DFT results

According to PBE, RuCoMnNi in Pmmm has a lowest ω_opt(Γ) (< 0 if imaginary) of 170.6 cm-1.

According to optB88-vdW, dhcp Pd has a volume of 15.3 Å3/atom. In the lab, Pd (Fm-3m) shows a volume of 14.75 Å³/atom (diffraction).